First-principles data

I4In2Pb (C2/m) | DSH | theoretical min. direct gap 2.782 eV
InAl2GaO6 (Cm) | PBEsol | electron effective mass 0.29 mₑ
VNi (P4/mmm) | HSE06 | atomic volume 11.5 Å^3/atom
Hg2MgO4Zn (P-1) | r2SCAN | atomic volume 13.1 Å^3/atom
thorianite (O2Th), at 12 GPa | PBEsol | atomic volume 13.6 Å^3/atom; vs experiment: O2Th (Fm-3m) at ambient pressure: volume = 14.57 Å³/atom (diffraction)
FeLa3Sb (P4mm) | PBEsol | DOS within ~0.2 eV of EF 0.840 states/eV per atom
C3GeSnZr3 (Amm2), in the GeTa3C3Sn lattice | PET-MAD-S 1.6 (machine-learned potential) (remark: without LO-TO splitting) | ω_max(Γ) 651 cm-1
Al7AsP3Sb3 (R3m) | PET-MAD-S 1.6+D3(BJ) (machine-learned potential) | softest optical mode frequency at q = 0 (negative if unstable) 35.53 cm-1 | lattice thermal conductivity (κxx + κyy + κzz)/3 at 300 K 21.89 W/mK | κL perpendicular to c at 300 K 26.99 W/mK | κph ∥ c at 300 K 11.70 W/mK | isotropic average of the lattice thermal conductivity tensor at 300 K in the absence of isotopic disorder 22.10 W/mK
SrMgZnGa2 (I-4m2), at 3 GPa | PBEsol | atomic volume 20.3 Å^3/atom
CaPdAlGe (R3m) | rVV10 | atomic volume 21.4 Å^3/atom
ordered Hf2Ge0.5Si0.5 (I422) | PET-MAD-S 1.6 (machine-learned potential) | formation energy per atom -0.75 eV per atom
Mo4ZnSiC2 (P-6m2), on the lattice of Mo4ZnGaC2 | SOGGA11 (remark: doubtful: the average over energy may be far from the value at the Fermi level itself, and can even change the other way) | DOS within ~0.2 eV of EF 0.480 states/eV per atom